Computed values

1. BaSi2O5 in Pnma: DFT-r2SCAN ε$_{s}$ 7.5; vs experiment: static permittivity = 6.7 (polycrystal, 92% dense, Hakki-Coleman resonator)
2. low-cristobalite AlPO$_{4}$ in C222$_{1}$, #20: DFT-r2SCAN max. longitudinal piezo coefficient e 0.25 C/m2, maximum d$_{33}$ over all directions 2.9 pC/N, highest piezoelectric d constant for shear deformation 5.4 pC/N, magnitude of d$_{h}$ 0.0 pC/N, max. longitudinal piezo voltage constant g 84.6 mV m/N, maximum piezoelectric coupling k² for the thickness mode 3.2 %
3. orthorhombic CaMg$_{14}$CrO$_{16}$ in Pmmm, #47: r2SCAN+U (remark: without LO-TO splitting) maximum zone-center phonon frequency (no LO-TO splitting) 673 1/cm
4. BaCaMg2Ge2 in P-3m1, at 300 K: DFT-r2SCAN cutoff frequency for 50% of the phonon heat transport in 100 nm grains 53 1/cm, cutoff frequency for 90% of the phonon heat transport in 100 nm grains 159 1/cm
5. cubic Cs$_{2}$KYF$_{6}$ in Fm$\bar{3}$m, #225, holes: HSE06+SOC (remark: The holes are so heavy that they may hop rather than move in bands, which the calculation assumes) absolute Seebeck coefficient S(T = 900 K) at doping level N = 1e+18 cm⁻³ 953 μV K⁻¹, absolute Seebeck coefficient S(T = 900 K) at doping level N = 1e+19 cm⁻³ 755 μV K⁻¹, absolute Seebeck coefficient S(T = 900 K) at doping level N = 1e+20 cm⁻³ 557 μV K⁻¹, absolute Seebeck coefficient S(T = 900 K) at doping level N = 1e+21 cm⁻³ 358 μV K⁻¹
6. double perovskite Sr$_{2}$InTaO$_{6}$, temp. 600 K: DFT-r2SCAN size of cubic forces relative to harmonic forces in per cent for classical thermal motion 21, percentage contribution of four-phonon processes to the scattering of heat-carrying phonons 16, coherences' conductivity κ$_{C}$ as a percentage of total lattice thermal conductivity 30
7. hexagonal AgAuIn$_{2}$O$_{4}$ in P$\bar{6}$m2, #187: HSE06+SOC S$_{undoped}$(600 K) -122 μV K⁻¹, S$_{undoped}$(900 K) -84 μV K⁻¹
8. SmZn3P3 in P63/mmc: DFT-r2SCAN formation energy per atom -0.74 eV/atom